Computed values

3R-tantalum carbosulfide, biaxial ε∥ = +2%, (0001) plane by r2SCAN+D3(BJ) → cell volume per atom 16.2 Å3/atom
CdIn2SiO6 (R3), R3 order with 38% unlike pairs by HSE06 hybrid DFT → cell volume per atom 11.1 Å3/atom
VWZn intermetallic (P3m1), biaxial ε∥ = +1%, (11-20) plane by GGA-PBEsol → cell volume per atom 14.3 Å3/atom
La4GeSi3 (Pmm2), +0.75% biaxial strain in the (001) plane by HISS → cell volume per atom 26.3 Å3/atom
W7O6F30 (R-3) by r2SCAN+rVV10 → cell volume per atom 13.3 Å3/atom
NbW2Mo3Co7 (R3m), -3.6% biaxial strain in the (0001) plane by PET-OMat-S (machine-learned potential) → cell volume per atom 12.3 Å3/atom
In3Ga4NAs6 (R3m) by GGA-PBEsol → cell volume per atom 23.4 Å3/atom
ZnHfO3 (zinc hafnium oxide) (R-3c) by r2SCAN meta-GGA → cell volume per atom 11.7 Å3/atom
Nb3VO8 (niobium vanadium oxide) (Pmmm), -1.6% axial strain in the [100] direction by GGA-PBEsol (remark: doubtful) → cell volume per atom 11.2 Å3/atom
HfTiMo2Si4 (hafnium titanium molybdenum silicide) (Pmm2), under an applied pressure of 1.5 GPa by r2SCAN meta-GGA → cell volume per atom 15.2 Å3/atom
FeGaAl (I4mm), at 2 GPa by PET-OMat-S (machine-learned potential) → cell volume per atom 12.8 Å3/atom
PtNiSi2 (Pm), +0.8% biaxial strain in the (001) plane by r2SCAN meta-GGA → cell volume per atom 13.6 Å3/atom
hafnium monosilicide (Cmmm) by r2SCAN meta-GGA → cell volume per atom 17.5 Å3/atom; vs experiment: HfSi (Pnma): volume = 16.97 Å³/atom (diffraction)
Fe3Al (Fm-3m), +0.75% uniaxial strain along [110] by DFT-LDA → cell volume per atom 10.9 Å3/atom
SrCa3Ru2Ga2 intermetallic (Cm) by HSE03 → cell volume per atom 29.9 Å3/atom
C7H8Se (P21), under an applied pressure of 2 GPa by DFT-LDA (remark: doubtful: it relaxed to a cell whose proportions differ from the given one's by over 8%) → cell volume per atom 8.6 Å3/atom
Ru6CoAl intermetallic (Pm-3) by MACE-MPA-0 (machine-learned potential) → cell volume per atom 13.8 Å3/atom
Y6WO12 (yttrium tungsten oxide) (R-3) by PET-OMAD-S (machine-learned potential) → cell volume per atom 13.3 Å3/atom; vs experiment: volume = 13.48 Å³/atom (diffraction)
AgCd2GaO4 (silver cadmium gallium oxide) (Ama2) by r2SCAN meta-GGA → cell volume per atom 15.0 Å3/atom
CaSnS2 (calcium tin sulfide) (P4/mmm) by r2SCAN meta-GGA → cell volume per atom 23.9 Å3/atom
Sc2MnAgC (scandium manganese silver carbide) (P4/mmm) by BLYP → cell volume per atom 16.7 Å3/atom
GeSc2S4 (Fmmm) by r2SCAN meta-GGA → cell volume per atom 20.1 Å3/atom
Ge7Si (Cm), +2.25% axial strain in the [100] direction by DFT-LDA → cell volume per atom 22.5 Å3/atom
SrPb5Te6 (strontium lead telluride) (C2/m), biaxial ε∥ = +1.5%, (001) plane by HSE06 hybrid DFT → cell volume per atom 35.7 Å3/atom